HSE06+D3(BJ) predicts that SiH3BrClF (Pnma, No. 62) (remark: doubtful) has an average electron effective mass of 2.83 m_e.
DFT (LDA) gives Hf2ZnAl (Pmmm, No. 47) a volume of 17.3 Å3/atom.
BEEF-vdW gives ZnGa2GeO6 (P-3m1) a compression modulus of 63 GPa.
hybrid DFT (HSE06) predicts that Al3PBi2 (P4/mmm, No. 123) has a formation enthalpy of 0.20 eV per atom.
HSEsol predicts that SiCl3 (R-3, No. 148) (P = 1.5 GPa) has a photon energy at which the absorption coefficient reaches 10 μm⁻¹ of 6.374 eV, a reflectance (589 nm) of 7.948 %, a refractive index at 589 nm of 1.785, an optical extinction coefficient at a wavelength of 589 nm of 0.000, a refractive index at 193 nm of 2.448 and an optical extinction coefficient at a wavelength of 193 nm of 0.200.
r2SCAN+rVV10 predicts that Sn3Si5C8 (P3m1, No. 156) (P = 0.5 GPa) has an electronic density of states near the Fermi level (within about 0.4 eV) of 0.171 states/eV per atom.
DFT-PBEsol gives InGa4As3Sb2 (R3m, No. 160) a formation enthalpy of -0.18 eV per atom.
PET-OMat-S (machine-learned potential) gives Yb2O2Se (ytterbium oxyselenide) (P-3m1, No. 164) (P = 3 GPa) an arithmetic mean of the Voigt and Reuss shear moduli of 67.70 GPa, a Hill-averaged Young's modulus of 173.6 GPa, an elastic constant C11 of 214.5 GPa, an elastic constant C12 of 106.1 GPa, an elastic constant C13 of 84.62 GPa and an elastic constant C33 of 217.1 GPa.
hybrid DFT (HSE06) predicts that triclinic silver dimolybdate (remark: doubtful: the cell may not be fully relaxed) has a compression modulus of 31 GPa.
PBEsol+D3(BJ) gives a sheet of InSe an ionization energy of 6.07 eV.
DFT-PBEsol gives Ti2Fe2Ir2SnAl (P-4m2) (-1% uniaxial strain along [110]) an electronic density of states near the Fermi level (within about 0.2 eV) of 0.354 states/eV per atom, a DOS spin polarization near EF of 73.05 %, a maximum local spin moment of 0.590 μB, an E(ε) − E(0) of 0.693 meV per atom and a uniaxial stress (tension positive) of -1.988 GPa.
DFT (r2SCAN) predicts that RuCuAl (Imma, No. 74) (uniaxial strain ε = +1% along [001]) has a magnetic moment of 0.31 μB/atom.
PBEsol+DMFT gives FeIr2Zn (P4/mmm, No. 123) a maximum PM-phase persistent d-shell moment of 1.355 μB, an instantaneous d-shell moment (maximum over sites) of 2.173 μB and a quasi-particle mass in units of the bare band mass of 2.482.
PET-OMat-S (machine-learned potential) gives Sc4RuRh (I422, No. 97) (P = 4 GPa) an elastic constant C44 of 12.71 GPa, a Poisson's ratio (Voigt–Reuss–Hill average) of 0.390, a polycrystalline P-wave velocity of 4.999 km/s, an isotropic aggregate VS of 2.123 km/s and an elastic Debye temperature θD of 266.3 K.
DFT (r2SCAN) predicts that Cs3MoO3F3 (R3, No. 146) has a formation enthalpy of -2.69 eV per atom.
DFT-PBEsol predicts that ScU3Cu8Si8 (I4mm) (+4.5% biaxial strain in the (001) plane, other dimensions held) has an electronic density of states near the Fermi level (within about 0.4 eV) of 1.170 states/eV per atom, a DOS spin polarization near EF of 66.07 %, a maximum local spin moment of 2.030 μB, an E(ε) − E(0) of 49.21 meV per atom and an avg. in-plane stress (+ = tension) of 10.53 GPa.
MACE-MPA-0 (machine-learned potential) gives HfNb2CrC4 (C2/m) an arithmetic mean of the Voigt and Reuss shear moduli of 159.9 GPa, a Hill-averaged Young's modulus of 400.1 GPa, a Poisson's ratio (Voigt–Reuss–Hill average) of 0.251, a polycrystalline P-wave velocity of 7.420 km/s, an isotropic aggregate VS of 4.277 km/s and an elastic Debye temperature θD of 635.2 K.
DFT-PBEsol predicts that FeNiTi2O6 (R3) has a volume of 10.0 Å3/atom.
DFT-PBEsol predicts that Fe2Pt2PdNi2 (C2/m, No. 12) has a magnetic moment of 1.15 μB/atom.
DFT (r2SCAN) predicts that Ir3Pt4Cu (P4/mmm, No. 123) has a formation enthalpy of 0.06 eV per atom.
hybrid DFT (HSE06) gives LaAu4In2 (I4/mmm, No. 139) a formation enthalpy of -0.56 eV per atom.
hybrid DFT (HSE06) gives BaMgF4 (Cmcm) (+1% uniaxial strain along [010]) a calculated lowest direct band-gap energy E_dir of 9.204 eV, an E(ε) − E(0) of 0.199 meV per atom and a uniaxial stress (tension positive) of 0.619 GPa. As measured, unstrained BaMgF4 (Cmc21) has an optical gap of 9.5 eV (absorption onset from transmission and excitation spectra).
mBEEF predicts that LaRu2Zn2C (P4/mmm) has a calculated band gap Eg of 0.00 eV.
DFT (r2SCAN) gives Mg2LaZnAs3 (P63/mmc, No. 194) a formation enthalpy of -0.98 eV per atom.
r2SCAN+D3(BJ) gives C18H12IN3O3 (P-1) a calculated lowest direct band-gap energy E_dir of 2.226 eV.
DFT-PBEsol gives HgMg3S3Te (P3m1, No. 156) a formation enthalpy of -0.92 eV per atom.
GW (G0W0@HSE06) predicts that Pb3SnSeTe2S (Pmm2, No. 25) (ε_biax = -0.8% in the (001) plane) (remark: doubtful: the cells may differ in a second way, such as a distortion that only some of them made, so their differences needn't come from the stated change) has a calculated lowest direct band-gap energy E_dir of 0.432 eV.
Tersoff (force field) gives 4H-germanium (+3% shear deformation between [0001] and [11-20]) a lowest optical-branch frequency at the BZ center (negative for an imaginary mode) of 74.33 cm⁻¹.
DFT (r2SCAN) predicts that NbRh2Co (P4/mmm) has an electronic density of states near the Fermi level (within about 0.2 eV) of 0.613 states/eV per atom, a mean Fermi speed of 4.351 10⁵ m/s, an arithmetic mean of the Voigt and Reuss shear moduli of 149.3 GPa, a Hill-averaged Young's modulus of 377.4 GPa, an elastic constant C11 of 409.7 GPa and an elastic constant C12 of 187.5 GPa.
MS0 predicts that LuAuPd4 (F-43m, No. 216) has an electronic density of states near the Fermi level (within about 0.2 eV) of 0.514 states/eV per atom.
vdW-DF-cx predicts that Ba4Bi2Se (I4/mmm, No. 139) has a volume of 45.7 Å3/atom.
r2SCAN+D3(BJ) gives Sn2S3Se (C2/m, No. 12) a volume of 23.8 Å3/atom.